Calculated properties

* GaCoF6 [R-3], ε_[0001] = +0.75%, uniaxial: r2SCAN meta-GGA (remark: doubtful: the run may have ended in a false, metastable or unconverged electronic or spin state) calculated E_g 0.00 eV
* C12H28NiP2Se4 [P21/c], P = 4.5 GPa: rVV10 (remark: doubtful: the cell isn't fully relaxed) mean atomic volume 8.7 Å³ per atom [experiment: C12H28NiP2Se4 (P21/c) at ambient pressure: volume 10.85 Å³/atom (100 K, diffraction)]